GW (G0W0@PBE) predicts that 3R-silver indium oxide has a calculated Eg^dir of 1.968 eV. In the lab, it shows a smallest direct gap of 3.0 eV (3-layer polytype, powder, diffuse reflectance).